Task: estimate the MACE-MPA-0 (machine-learned potential) result for alpha-quartz GeO2.
Answer: volume 14 Å^3/atom
As measured, it has a volume of 13.54 Å³/atom (298 K, diffraction).

Task: estimate the PET-OMat-S (machine-learned potential) result for pyrite-type PdSe2.
Answer: volume 21 Å^3/atom
In the lab, PdSe2 (Pbca) shows a volume of 21.20 Å³/atom (diffraction).

Q: What does GGA-PBEsol give for CsTiICl2 in P4/mmm?
A: The volume is 29 Å^3/atom.

Q: What does GGA-PBE give for triclinic Al2GaIn3P6 in P1?
A: The volume is 23 Å^3/atom.

Task: estimate the GGA-PBEsol result for trigonal ordered LiSe0.75S0.25 in P3m1.
Answer: volume 18 Å^3/atom

Q: What does GGA-PBEsol give for NiAs-type AlAs in P63/mmc?
A: The volume is 18 Å^3/atom.
In experiments on AlAs (F-43m), the volume is 22.67 Å³/atom (diffraction).

Task: estimate the MACE-MPA-0 (machine-learned potential) result for orthorhombic MnO4V in Pmn21.
Answer: volume 11 Å^3/atom

Q: What does GGA-PBE give for cubic ordered PbTe0.75S0.25 in Pm-3m?
A: The volume is 34 Å^3/atom.

Q: What does GGA-PBEsol give for orthorhombic O8Si3Ti in Immm?
A: The volume is 8 Å^3/atom.

Task: estimate the PET-OMAD-S (machine-learned potential) result for orthorhombic Cd3S2Se in Imm2.
Answer: volume 26 Å^3/atom

Q: What does PET-OMAD-S (machine-learned potential) give for SrCa3Si8 in C222?
A: The volume is 20 Å^3/atom.

Q: What does GGA-PBEsol give for tetragonal BCo2 in I4/mcm?
A: The volume is 8 Å^3/atom.
When it is measured, the volume is 8.85 Å³/atom (diffraction).

Task: estimate the GGA-PBEsol result for TaSi2 in Fddd.
Answer: volume 14 Å^3/atom
As measured, TaSi2 (P6422) has a volume of 14.47 Å³/atom (diffraction).

Q: What does GGA-PBEsol give for orthorhombic MoNbO8VW in Pmmm (remark: doubtful)?
A: The volume is 11 Å^3/atom.

Q: What does GGA-PBEsol give for trigonal CoNiPd in P3m1?
A: The volume is 12 Å^3/atom.

Task: estimate the MACE-MPA-0 (machine-learned potential) result for orthorhombic CaMgO8Ti4 in Amm2.
Answer: volume 11 Å^3/atom

Q: What does SevenNet-l3i5 (machine-learned potential) give for monoclinic AlAs2Ga2P in Cm?
A: The volume is 23 Å^3/atom.

Task: estimate the LDA result for cubic ordered CdTe0.25Se0.75 in P-43m.
Answer: volume 29 Å^3/atom

Task: estimate the PET-OMAD-S (machine-learned potential) result for monoclinic Cd3Pb9S2Se4Te6 in C2/m.
Answer: volume 29 Å^3/atom

Q: What does GGA-PBEsol give for normal spinel Mg2O4Sn?
A: The volume is 11 Å^3/atom.

Q: What does MACE-MPA-0 (machine-learned potential) give for orthorhombic BaO3Zr in Imma?
A: The volume is 15 Å^3/atom.
Experiment gives BaO3Zr (Pm-3m) a volume of 14.73 Å³/atom (diffraction).

Task: estimate the GGA-PBEsol result for trigonal Be2GaTi3 in P-3m1.
Answer: volume 13 Å^3/atom

Q: What does r²SCAN give for hexagonal AsPSe3Y4 in P-6m2?
A: The volume is 28 Å^3/atom.

Q: What does MACE-MPA-0 (machine-learned potential) give for orthorhombic NiPdSi2 in Pmn21?
A: The volume is 13 Å^3/atom.

Task: estimate the GGA-PBEsol result for tetragonal FLi4N in I41/a.
Answer: volume 10 Å^3/atom

Q: What does AM05 give for cubic OSe3Zn4 in P-43m?
A: The volume is 19 Å^3/atom.

Task: estimate the SevenNet-l3i5 (machine-learned potential) result for rhombohedral Li2NbO6Ta in R3.
Answer: volume 11 Å^3/atom

Q: What does GGA-PBEsol give for triclinic AuCd3P6 in P-1?
A: The volume is 20 Å^3/atom.

Task: estimate the GGA-PBEsol result for monoclinic C3MoTa2 in C2/m.
Answer: volume 11 Å^3/atom

Q: What does PET-OMAD-S (machine-learned potential) give for tetragonal MgS2Sn in P4/mmm?
A: The volume is 21 Å^3/atom.

Task: estimate the r2SCAN+rVV10 result for Tl2SnCl6 in I4/mmm.
Answer: volume 27 Å^3/atom
Measurements on Tl2SnCl6 (Fm-3m) find a volume of 27.53 Å³/atom (diffraction).

Task: estimate the GGA-PBE result for hexagonal Hf6In5 in P63/mmc.
Answer: volume 23 Å^3/atom